Computed values

We ran HSE06 on ZnN6 (#1) and found that its calculated largest eigenvalue gap in the neighborhood of the Fermi level is 5.259 eV and its calculated energy gap between occupied and unoccupied states is 5.259 eV.
We ran r2SCAN+SOC on Ge substituting for Al (site 3 of 4) in Al4NP3 (Cm) (1 in 16) and found that its calculated largest eigenvalue gap in the neighborhood of the Fermi level is 0.835 eV and its calculated energy gap between occupied and unoccupied states is 0.000 eV.
We ran HSE06 on Cs4SrSn3Se9 (#146) and found that its calculated largest eigenvalue gap in the neighborhood of the Fermi level is 2.619 eV and its calculated energy gap between occupied and unoccupied states is 2.619 eV.
We ran vdW-DF3-opt1 on Mg2Cd4SeTe5 (#25) and found that its calculated largest eigenvalue gap in the neighborhood of the Fermi level is 0.953 eV and its calculated energy gap between occupied and unoccupied states is 0.953 eV.
Measurements on Mg2GeSe4 (orthorhombic, Pnma) find a band gap of 2.02 eV (single crystal). When Mg2GeSe4 (I-42m) is calculated with RS-DDH, the calculated largest eigenvalue gap in the neighborhood of the Fermi level is 3.341 eV and the calculated energy gap between occupied and unoccupied states is 3.341 eV.
When Ca2BiI (#166) is calculated with revTPSS, the calculated largest eigenvalue gap in the neighborhood of the Fermi level is 1.074 eV and the calculated energy gap between occupied and unoccupied states is 1.074 eV.
We ran HSE12 on CdZn2S2Se (#160) and found that its calculated largest eigenvalue gap in the neighborhood of the Fermi level is 2.068 eV and its calculated energy gap between occupied and unoccupied states is 2.068 eV.
Experiment gives ZnAl2Se4 (I-4) a band gap of 3.52 eV (at 13 K, by optical spectroscopy, on a single crystal). When ZnAl2Se4 (#111) is calculated with LC-ωPBE, the calculated largest eigenvalue gap in the neighborhood of the Fermi level is 7.933 eV and the calculated energy gap between occupied and unoccupied states is 7.933 eV.
We ran DD-r2SCANH on SrCa5Se6 (#12) and found that its calculated largest eigenvalue gap in the neighborhood of the Fermi level is 3.685 eV and its calculated energy gap between occupied and unoccupied states is 3.685 eV.
When PbB4O7 (#31) is calculated with PBEsol, the calculated largest eigenvalue gap in the neighborhood of the Fermi level is 4.158 eV and the calculated energy gap between occupied and unoccupied states is 4.158 eV.
We ran PBEsol on a neutral lead vacancy (site 5 of 5) in Pb5CdSe3Te3 (#25) (periodic cell with 24 atoms) and found that its calculated largest eigenvalue gap in the neighborhood of the Fermi level is 0.406 eV and its calculated energy gap between occupied and unoccupied states is 0.000 eV.
When a neutral selenium vacancy (site 2 of 3) in ZnGa2SSe3 (#1) (periodic cell with 35 atoms) is calculated with HSE06, the calculated largest eigenvalue gap in the neighborhood of the Fermi level is 2.570 eV and the calculated energy gap between occupied and unoccupied states is 2.570 eV.
In experiments on Sr2InSbO6 (P21/c), the optical gap is 4.0 eV (roughly, leaving aside a weak absorption at lower energies, at room temperature, by diffuse reflectance, on a powder). When double perovskite Sr2InSbO6 is calculated with DD-r2SCANH, the calculated largest eigenvalue gap in the neighborhood of the Fermi level is 4.776 eV and the calculated energy gap between occupied and unoccupied states is 4.776 eV.
When Si substituting for Sn in Ag2CdSnS4 (Pmn21) (1 in 4) is calculated with HSE06, the calculated largest eigenvalue gap in the neighborhood of the Fermi level is 1.640 eV and the calculated energy gap between occupied and unoccupied states is 1.640 eV.
When substitutional tungsten (site 2 of 2) in 4H-Ge (#194) (sublattice concentration 1/32) is calculated with HSE06, the calculated largest eigenvalue gap in the neighborhood of the Fermi level is 0.438 eV, the calculated energy gap between occupied and unoccupied states is 0.438 eV, the total spin magnetic moment of the cell is 2 μ_B and the maximum site-projected spin moment is 1.349 μ_B.
We ran HSE06 on palladium replacing cobalt in Rb2RhCo2S4 (#69) (sublattice concentration 1/8) and found that its calculated largest eigenvalue gap in the neighborhood of the Fermi level is 1.489 eV, its calculated energy gap between occupied and unoccupied states is 1.489 eV, its total spin magnetic moment of the cell is 11 μ_B and its maximum site-projected spin moment is 1.256 μ_B.